First-principles data

DFT (r2SCAN) gives Hf3Nb2Sb3 in C2/m (remark: 40% if the elements aren't told apart) a surface area fraction of the dominant form on the equilibrium crystal shape of 20 %.
DFT (r2SCAN) predicts that Li2ZnMo2O8 in R3 has an E_f of -2.13 eV/atom.
r2SCAN+rVV10 gives a (301) slab of CdIn2O2Br4 in P21/c a specific surface energy of 0.35 J/m2.
r2SCAN+rVV10 gives Ti5Fe2Ru8Sn2Si3 in R-3m a volume of 13.6 A^3/atom.
r2SCAN+rVV10 predicts that MgIn3As3Te in C2/m has a volume of 29.3 A^3/atom.
hybrid DFT (HSE06) predicts that Sr3In4Ga2As6 in C2/m has a theoretical energy gap of 0.00 eV.
hybrid DFT (HSE06) predicts that Li2VS2 in P-3m1 has a theoretical E_g^dir of 3.77 eV.
DFT (r2SCAN) gives a (110) slab of Pd5Tl3 in Cmcm a specific surface energy of 0.95 J/m2.
r2SCAN+rVV10 gives rutile TiO2 in P42/mnm an incompressibility of 241 GPa. Measurements on it find a bulk modulus of 224 GPa (rutile).
r2SCAN+rVV10 gives Cs2S in I4/mcm a volume of 41.5 A^3/atom. As measured, Cs2S (Pnma) has a volume of 39.93 Å³/atom (diffraction).
r2SCAN+rVV10 predicts that K2Ni9In7Sb4 in R-3m has an E_f of -0.26 eV/atom.
DFT (r2SCAN) gives Nd2Ir2O7 in Imm2 an incompressibility of 184 GPa.
DFT (r2SCAN) gives RhPb in P6/mmm a net magnetic moment μ of 0.00 μB per atom.
DFT (r2SCAN) gives KTi8O8N4 in P-3m1 an incompressibility of 74 GPa.
DFT (PBEsol) gives Ca9ReO9 in P4/nmm a net magnetic moment μ of 0.00 μB per atom.
hybrid DFT (HSE06) predicts that Zn3BeSe4 in I-42m has a theoretical E_g^dir of 3.04 eV and a bandgap calculated with spin–orbit coupling (SOC) of 2.90 eV.
hybrid DFT (HSE06) gives SnSO4 in Pnma a volume of 16.4 A^3/atom. Experiment gives it a volume of 13.87 Å³/atom (diffraction).
r2SCAN+rVV10 gives CsKPtTe2Se in P-1 a net magnetic moment μ of 0.00 μB per atom.
DFT (r2SCAN) gives La2Ti3O9 in C2/m an incompressibility of 201 GPa.
DFT (LDA) predicts that interstitial H in Zr5In7Ga5Sn3 in F222 has an E_b of one added H atom of -0.50 eV, a change in cell volume induced by one extra hydrogen atom of 3.7 Å3 and a net cell magnetic moment change ΔM for one added H atom of 0.00 μB.
DFT (r2SCAN) predicts that a (111) slab of BaLaCuThS5 in Fmmm (remark: may be polar) has a specific surface energy of 0.76 J/m2.
r2SCAN+U predicts that CaFe4O7 in P-3 has a shear modulus μ of 68 GPa and a Young's modulus E of 178 GPa.
DFT (r2SCAN) gives PrNiGe3 in Cmmm an E_f of -0.62 eV/atom.
r2SCAN+rVV10 predicts that BCN in Pm has a volume of 8.7 A^3/atom.